Within DFT (r2SCAN), hexagonal B2 V1 (P6/mmm) (same cell size and shape as TaB2) is found to have an elastic stiffness coefficient c13 of 32.10 GPa, an elastic stiffness coefficient c33 of 231.8 GPa, an elastic stiffness coefficient c44 of 109.5 GPa, a Poisson's ratio (Hill) of 0.117, a speed of sound (longitudinal, polycrystalline) of 8.809 km/s and a shear sound speed (polycrystalline) of 5.800 km/s.
cubic Bi1 Co4 Sb3 Zr4 (P-43m) was studied in RPBE, where its average volume per atom equals 19.7 A^3/atom.
Within DFT (r2SCAN), W2CrN3 (P-6m2) (on the lattice of W2MoN3) is found to have a calculated bandgap of 0.00 eV.
CsCl-type LaZn (Pm-3m) (-3% biaxial strain in the (111) plane) was studied in DFT (LDA), where its average volume per atom equals 23.8 A^3/atom. Experimentally, unstrained LaZn (Pm-3m) has a volume of 26.37 Å³/atom (diffraction).
Ga3AlAs3Sb (P3m1) was studied in GFN1-xTB (tight binding) (remark: without LO-TO splitting), where its top zone-centre optical mode equals 370 cm⁻¹.
Within HSE06@PBE, elpasolite Cs2NaYCl6 is found to have a calculated bandgap of 6.65 eV.
tetragonal ordered Ge0.5Sn0.5O (P4mm) was studied in DFT (LDA) (remark: doubtful: it includes the strain energy of another functional's geometry), where its formation energy equals -1.42 eV per atom.
Within PBE+U, Gd2Tl2SbBi3 (P6/mmm) is found to have a maximum local spin moment of 6.950 μ_B.
monoclinic Cu5 In3 O4 (Cm) (at 5 gigapascals) was studied in DFT (r2SCAN) (remark: doubtful), where its electronic density of states near the Fermi level (within about 0.4 eV) equals 0.167 states/eV per atom.
Within DFT (PBE), BaAu2 (P6/mmm) is found to have a formation energy of -0.77 eV per atom.
tetragonal Nd2 Ni1 O4 (I4/mmm) ((110) biaxial strain, ε = -1%) was studied in rigid-ion Morse (force field), where its average volume per atom equals 13.8 A^3/atom. In experiments on unstrained Nd2 Ni1 O4 (I4/mmm), the volume is 12.96 Å³/atom (diffraction).
orthorhombic ordered Si0.5Ge0.5 (Imm2) was studied in PET-MAD-S 1.6 (machine-learned potential), where its formation energy equals 0.00 eV per atom.